Simulation summary

* PdAg [Fd-3m]: r²SCAN electron-phonon coupling constant λ 0.111, mean free path of electrons at 300 K 30.77 nm
* zinc-blende indium(III) nitride, biaxially strained by -2.4% in the (001) plane: GGA-PBEsol (remark: without LO-TO splitting) highest Γ-point phonon frequency 481 cm⁻¹ [lab value: InN (F-43m): highest zone-centre phonon = 457 cm⁻¹ (film, Raman scattering)]
* NbWRu6Si4 [I4/mmm, no. 139]: SevenNet-l3i5 (machine-learned potential) Hill-averaged shear modulus GH 58.56 GPa, Young's modulus E in the Hill approximation 162.6 GPa, frequency of the highest optical mode at Γ in the computed cell 364.2 cm⁻¹, mixing energy relative to WRu3Si2 and NbRu3Si2 in the P4/mmm structure -26.59 meV per atom, Poisson's ratio (Hill) 0.389, isotropic aggregate VP 5.693 km s⁻¹
* MgNb2Si2 [P4/mbm]: PET-OMat-S (machine-learned potential) lowest zone-center optical phonon frequency (negative if imaginary) 125.9 cm⁻¹